{"compound": "TaV2Ga", "space_group": "P4/mmm", "method": "r2SCAN+rVV10", "volume [Å³/atom]": 15}
{"compound": "SrHfP2", "space_group": "R-3m", "method": "PET-MAD-S 1.6 (machine-learned potential)", "volume [Å³/atom]": 23}
{"compound": "europium silicide EuSi2", "space_group": "No. 191", "method": "PBEsol+U", "remark": "not the ground state", "volume [Å³/atom]": 20, "observed": "volume = 21.24 Å³/atom (diffraction)"}
{"compound": "radium platinum bromide RaPtBr6", "space_group": "No. 166", "method": "SOGGA", "volume [Å³/atom]": 30}
{"compound": "intermetallic Ca2AgIn", "space_group": "No. 123", "method": "DFT-r2SCAN", "volume [Å³/atom]": 27}
{"compound": "CuGaC4N4", "space_group": "P-43m", "method": "PET-OMat-S (machine-learned potential)", "volume [Å³/atom]": 20}
{"compound": "Ga2Se2S", "space_group": "No. 8", "method": "r2SCAN+D3(BJ)-ATM", "volume [Å³/atom]": 22}
{"compound": "GaKAsH", "space_group": "No. 156", "method": "r2SCAN+D3(BJ)", "volume [Å³/atom]": 21}
{"compound": "Ba4Ge3O10", "space_group": "No. 139", "method": "PET-MAD-S 1.6+D3(BJ) (machine-learned potential)", "volume [Å³/atom]": 13}
{"compound": "Hg3Zn5S5Se3", "space_group": "P3m1", "system": "-1.2% biaxial strain in the (0001) plane", "method": "DFT-HSE06", "volume [Å³/atom]": 23}
{"compound": "Ba4SbAs", "space_group": "No. 123", "method": "DFT-r2SCAN", "volume [Å³/atom]": 43}
{"compound": "lanthanum indium silicide LaInSi2", "space_group": "No. 164", "method": "SCAN+rVV10", "volume [Å³/atom]": 23}
{"compound": "lanthanum silver nitride La3AgN3", "space_group": "No. 123", "method": "BEEF-vdW", "volume [Å³/atom]": 19}
{"compound": "intermetallic TaNbRu", "space_group": "No. 42", "method": "OFR2", "volume [Å³/atom]": 16}
{"compound": "ScGaAlN3", "space_group": "I4mm", "system": "at 5 GPa", "method": "DFT (LDA)", "volume [Å³/atom]": 9}
{"compound": "rhombohedral BaBiO3", "space_group": "R-3", "method": "DFT-HSE06", "volume [Å³/atom]": 16, "observed": "volume = 16.58 Å³/atom (diffraction)"}
{"compound": "intermetallic AgCu4Sn", "space_group": "No. 216", "method": "optB86b-vdW", "volume [Å³/atom]": 14}
{"compound": "half-Heusler IrHfAs", "method": "DFT-PBEsol", "volume [Å³/atom]": 19}
{"compound": "potassium tin hydride KSnH", "space_group": "No. 40", "system": "-2% biaxial strain in the (001) plane", "method": "DFT-r2SCAN", "volume [Å³/atom]": 27}
{"compound": "rubidium strontium iridium hydride RbSrIrH6", "space_group": "No. 216", "method": "DFT-r2SCAN", "volume [Å³/atom]": 14}
{"compound": "barium palladium germanide BaPdGe3", "space_group": "No. 107", "method": "optB88-vdW", "volume [Å³/atom]": 23}
{"compound": "intermetallic SrAlSn3", "space_group": "No. 107", "method": "PET-OMAD-S (machine-learned potential)", "remark": "doubtful: this method may have relaxed the cell to another structure than the given one", "volume [Å³/atom]": 28}
{"compound": "hafnium zirconium oxide HfZrO", "space_group": "No. 156", "method": "MACE-MPA-0 (machine-learned potential)", "volume [Å³/atom]": 16}
{"compound": "Fe2Sr2OS2Cl2", "space_group": "No. 139", "method": "DFT-HSE06", "volume [Å³/atom]": 20}